compound & space group & case & functional & remark & result & experiment \\
\hline
GaCuBeSe$_3$ & Cc & +1% isotropic strain within the (001) plane & PBEsol & - & m$_h$* (harmonic average over directions) 0.315 m_e; total energy per atom referenced to zero strain 1.819 meV per atom; avg. in-plane stress (+ = tension) 1.492 GPa & - \\
Pd$_3$V & P6$_3$/mmc & - & r2SCAN & - & volume per atom 14.5 A^3/atom & Pd3V (I4/mmm): volume = 14.34 Å³/atom (diffraction) \\
SnMo$_3$ & Pm$\bar{3}$n & fixed Cr$_3$Sn cell & PBEsol & - & calculated energy band gap 0.00 eV & - \\
Mg2MoN3 & C2/c & - & SOGGA & - & calculated energy band gap 0.00 eV & - \\
TaNbFe4 & P-3m1 & - & PBEsol & doubtful & volume per atom 12.3 A^3/atom & - \\
CaK$_2$Cl$_4$ & I4/mmm & - & TPSS & - & electron effective mass m* 0.48 m_e & - \\
AlMo$_4$GeC$_2$ & P$\bar{6}$m2 & -1.2% isotropic strain within the (10$\bar{1}$0) plane & r²SCAN+rVV10 & - & density of states within about 0.2 eV of the Fermi energy 0.523 states/eV per atom; total energy per atom referenced to zero strain 4.735 meV per atom; avg. in-plane stress (+ = tension) -4.932 GPa & - \\
CrMo$_6$Ta & Cmmm & - & vdW-DF2 & - & volume per atom 16.6 A^3/atom & - \\
TaNbGe & I4/mmm & - & PBEsol & - & E$_f$ -0.36 eV per atom & - \\
ordered Hf$_{0.5}$Zr$_{0.5}$Rh$_2$ & F$\bar{4}$3m & - & r2SCAN & - & density of states within about 0.2 eV of the Fermi energy 0.991 states/eV per atom & - \\
K$_3$SbO$_4$ & P$\bar{4}$3n & - & r²SCAN+rVV10 & - & calculated energy band gap 3.22 eV & - \\
Ge2CuS3 & P-3m1 & - & LDA & - & E$_f$ -0.38 eV per atom & - \\
C$_{26}$H$_{12}$Cl$_4$GaSe$_{14}$ & P2$_1$/m & fixed C$_{26}$H$_{12}$Cl$_4$GaS$_{14}$ cell & r²SCAN+D3(BJ) & - & density of states within about 0.4 eV of the Fermi energy 0.050 states/eV per atom & - \\
AlFe$_2$B$_2$ MAB phase & - & UUD spin structure & PBEsol & - & magnetic moment 0.21 μB/atom & AlFe2B2 (orthorhombic AlFe2B2 type, Cmmm): saturation moment per atom = 0.5 μB (powder, SQUID magnetometry) \\
manganese aluminum & P4/mmm & uniaxial [001] strain of -1.5% & PBEsol & - & calculated energy band gap 0.00 eV & - \\
NbTaLa$_2$N$_4$O$_2$ & Pm & - & HSE06 & - & avg. NN distance at the La site (8 neighbors) 2.698 Å & - \\
vanadium(IV) sulfide & Fmm2 & - & r²SCAN-L & doubtful: it includes the strain energy of another functional's geometry & E$_f$ -1.02 eV per atom & - \\
CuYSTe & P2$_1$/c & +1.5% shear, axes [010] and [100] & HSE06 & - & mean nearest-neighbour (NN) spacing 2.491 Å; smallest first-neighbour distance of copper 2.295 Å; distance from copper to the furthest atom in its first coordination sphere 2.678 Å & - \\
Sn$_2$Mn$_2$Ba & I4/mmm & - & PET-OMat-S (machine-learned potential) & - & E$_f$ -0.15 eV per atom & - \\
Al$_7$Cu$_6$Pt & P2/m & - & HSE06 & - & volume per atom 13.5 A^3/atom & - \\
triclinic disilver dimolybdate & - & -1% isotropic strain within the (100) plane & r2SCAN & - & total energy per atom referenced to zero strain 0.709 meV per atom; avg. in-plane stress (+ = tension) -0.876 GPa & - \\
AlAuSc & P$\bar{6}$2c & +1.6% isotropic strain within the (10$\bar{1}$0) plane & r2SCAN & - & density of states within about 0.4 eV of the Fermi energy 0.451 states/eV per atom; avg. in-plane stress (+ = tension) 2.862 GPa & - \\
palladous bromide & Pa$\bar{3}$ & - & BEEF-vdW & - & density of states within about 0.4 eV of the Fermi energy 0.717 states/eV per atom; C11 45.34 GPa; C12 56.85 GPa; C44 9.31 GPa & - \\
Mo$_2$ZnMgN$_4$ & P$\bar{3}$m1 & - & PBEsol & - & m$_h$* (harmonic average over directions) 0.658 m_e; arithmetic mean of the Voigt and Reuss shear moduli 126.9 GPa; isotropic Young's modulus in the Voigt–Reuss–Hill (VRH) scheme 327.9 GPa; C11 531.3 GPa; C12 162.3 GPa & - \\